## In3AlP4 in R3m, +2% biaxial strain in the (0001) plane
PET-OMAD-S (machine-learned potential) results
volume: 24.8 Å³/atom

## barium calcium titanium oxide (BaCa₂Ti₃O₉) in Cmmm, +0.5% biaxial strain in the (100) plane
rigid-ion Morse (force field) results
volume: 12.0 Å³/atom

## titanium ruthenium oxide (TiRuO₃) in R3c, at 7.5 GPa
DFT (r2SCAN) results
volume: 10.0 Å³/atom

## copper aluminum chromium sulfide (CuAlCr₄S₈) in F-43m
DFT-PBE results
volume: 17.7 Å³/atom

## tungsten molybdenum selenide (WMoSe₆) in Pmma, at 0.5 GPa
MACE-MPA-0+D3(BJ) (machine-learned potential) results
volume: 32.0 Å³/atom

## silicon carbide in C2/m
PET-OMat-S (machine-learned potential) results
volume: 11.0 Å³/atom
observed: SiC (R3m): volume 10.36 Å³/atom (diffraction)

## cubic V₄GaS₈
DFT-PBEsol results
volume: 16.7 Å³/atom
observed: volume 17.34 Å³/atom (diffraction)

## CrVO4 in Cmmm, -2% uniaxial strain along [001]
DFT-PBE results
volume: 9.7 Å³/atom
observed: unstrained CrVO4 (Cmcm): volume 11.38 Å³/atom (diffraction)